Simulation summary

We ran DFT-PBEsol on NaNbTe2 (space group P-6m2, no. 187) and found that its lowest zone-center optical phonon frequency (negative if imaginary) is 95.68 cm-1.

When BaSrZnGe (space group Amm2) is calculated with hybrid DFT (HSE06), the lowest zone-center optical phonon frequency (negative if imaginary) is 75.42 cm-1.

When Ti3Zn2NiInAl2 (space group Amm2, no. 38) is calculated with DFT (LDA), the DOS near EF (about ±0.2 eV) is 0.738 states/eV per atom.

When TiPt2Ni (space group I-4m2, no. 119) is calculated with DFT (r2SCAN), the DOS near EF (about ±0.2 eV) is 0.663 states/eV per atom, the avg. Fermi velocity vF is 2.848 10⁵ m/s, the polarization-averaged intraband plasma energy is 3.846 eV, the Drude ħω_p (ab-plane component) is 3.424 eV, the Drude plasma energy ħω_p along the c axis is 4.576 eV and the product of resistivity and electron mean free path, averaged over directions is 13.96 10⁻¹⁶ Ω m².

When rhombohedral LaNiO3 is calculated with r2SCAN+SOC, the net magnetic moment μ is 0.20 μ_B/atom.

We ran MACE-MPA-0 (machine-learned potential) on KTlGe (space group P-6m2, no. 187) and found that its E_form is -0.01 eV atom⁻¹.

In the lab, AgAlO2 (3-layer polytype, R-3m) at ambient pressure shows a band gap of 3.2 eV (powder, diffuse reflectance). We ran HSE12 on delafossite silver aluminate (space group R-3m, no. 166) (under 3 GPa pressure) and found that its calculated energy band gap is 3.37 eV.

We ran PBEsol+SOC on AuPbBi (space group F-43m) and found that its DOS near EF (about ±0.2 eV) is 0.396 states/eV per atom, its avg. Fermi velocity vF is 6.524 10⁵ m/s, its Voigt–Reuss–Hill shear modulus is 10.60 GPa, its Young's modulus (Voigt–Reuss–Hill average) is 30.15 GPa, its elastic stiffness c11 is 98.58 GPa and its elastic stiffness c12 is 48.56 GPa.